ζ-Fe2N-type V2C: theory against experiment

Volume
- experiment: 10.99 Å³/atom (diffraction)
- experiment: 10.99 Å³/atom (diffraction)
- calculated, PBE0: 10.52 Å³/atom
- calculated, revPBE+D3: 10.4 Å³/atom
- calculated, r2SCAN0: 10.48 Å³/atom
- calculated, revPBE: 11.07 Å³/atom
- calculated, DFT (PBE): 10.92 Å³/atom
- calculated, PET-OMAD-S (machine-learned potential): 10.61 Å³/atom
- calculated, GFN1-xTB (tight binding): 11.14 Å³/atom
- calculated, DFT (r2SCAN): 10.79 Å³/atom
- calculated, BEEF-vdW: 10.94 Å³/atom
- calculated, LAK: 11.04 Å³/atom
- calculated, DFT (LDA): 10.37 Å³/atom
- calculated, OFR2: 10.74 Å³/atom
- calculated, hybrid DFT (HSE06): 10.53 Å³/atom
- calculated, DFT (PBEsol): 10.61 Å³/atom